Calculated properties

* ZnAsS3 in C2/m: optB86b-vdW conduction-band effective mass 0.23 m0
* BaCuGe3 in I4mm: rev-vdW-DF2 average volume per atom 22.3 Å³ per atom
* Y4N2Br5Cl in Cm: DFT (PBEsol) conduction-band effective mass 1.21 m0
* ordered Mg0.4Zn0.6O in R3m: r2SCAN+D3(BJ) calculated VBM–CBM gap 1.78 eV; vs experiment: Mg0.4Zn0.6O (alloy, wurtzite, P63mc): optical gap = 4.35 eV (film, 298 K, approximate, excitonic absorption edge, barrier layers, optical transmittance)
* Ga6PAs3Sb2 in P3m1: DFT (LDA) (remark: doubtful: it includes the strain energy of another functional's geometry) heat of formation -0.21 eV atom⁻¹
* Mg2SnGeAs2P2 in C2: SCAN+rVV10 hole effective mass mh* harmonically averaged over directions 0.276 m0, ΔE_mix vs. I-4 Mg2SnGeP4 and I-4 Mg2SnGeAs4 3.798 meV/atom
* bismuth chromite (BiCrO3) in R3c: DSH calculated minimum direct energy gap 4.168 eV, largest atomic spin magnetic moment 2.636 μB; vs experiment: BiCrO3 (C2/c): ordered moment = 2.55 μB (for Cr, by neutron diffraction)
* B2Al2PSb2As in C2: hybrid DFT (HSE06) (remark: without LO-TO splitting) ω_max(Γ) 619 cm⁻¹
* HfTi2C2 in Immm: r2SCAN-L DOS within ~0.4 eV of EF 0.502 states/eV per atom
* RbPbSbBr6 in P312: vdW-DF3-opt1 average volume per atom 38.1 Å³ per atom
* Cs2Ni2CoS4 in Fmmm: hybrid DFT (HSE06) calculated VBM–CBM gap 2.31 eV
* Sc4PSe3 in Pm-3m, ε_biax = +2% in the (111) plane, all other strains zero: PET-OMAD-S (machine-learned potential) lowest q = 0 optical phonon frequency ν_opt (minus sign if imaginary) 85.57 cm⁻¹
* InGa2P2As in I-4m2: GFN1-xTB (tight binding) (remark: without LO-TO splitting) ω_max(Γ) 337 cm⁻¹
* ordered GaTe0.125Se0.875 in P3m1, +1.5% uniaxial strain parallel to [11-20]: HSE06+D3(BJ) calculated minimum direct energy gap 1.366 eV
* TiNbMoIr in F-43m: BEEF-vdW heat of formation -0.52 eV atom⁻¹
* BeAg2IBr3 in Cm: rSCAN (remark: doubtful) hole effective mass mh* harmonically averaged over directions 1.313 m0